Computed values

Task: estimate the DFT-PBEsol result for ScAl$_2$BN$_4$ (P3m1).
Answer: theoretical direct gap E$_g$,dir 2.304 eV

Task: estimate the DFT-r2SCAN result for MnFeCoSn (F$\bar{4}$3m).
Answer: net spin moment 1.51 μB per atom
In the lab, it shows a saturation moment per atom of 1.025 μB (5 K, SQUID-VSM magnetometry).

Task: estimate the DFT-PBEsol result for CdInTeSe (P4/mmm) (+1.5% uniaxial strain along [110]).
Answer: ⟨ε$_⊥$⟩ -0.312 %

Task: estimate the DFT-PBE result for Pb6CdZnSe8 (P2/m) (+3% biaxial strain in the (001) plane).
Answer: strain-induced change in total energy 5.696 meV per atom and mean in-plane stress (negative in compression) 1.052 GPa

Task: estimate the DFT-r2SCAN result for ordered BaZr$_{0.5}$Hf$_{0.5}$O$_3$ (Fm$\bar{3}$m).
Answer: V/N 14.7 A^3/atom

Q: What does SevenNet-l3i5 (machine-learned potential) give for gamma-stannous fluoride (P4$_1$2$_1$2)?
A: The formation energy is -2.32 eV per atom.
When SnF2 (monoclinic, C2/c) is measured, the formation enthalpy is -649 kJ/mol.

Task: estimate the HSE06@PBE result for OsSbS (P2$_1$/c) (+1.5% axial strain in the [100] direction).
Answer: theoretical direct gap E$_g$,dir 1.969 eV
When unstrained OsSbS (P21/c) is measured, the band gap is 1.2 eV (powder, 300 K, handbook value).

Task: estimate the DFT-PBE result for ZrHg3 (Pm-3m).
Answer: V/N 22.0 A^3/atom
Measurements on it find a volume of 20.79 Å³/atom (diffraction).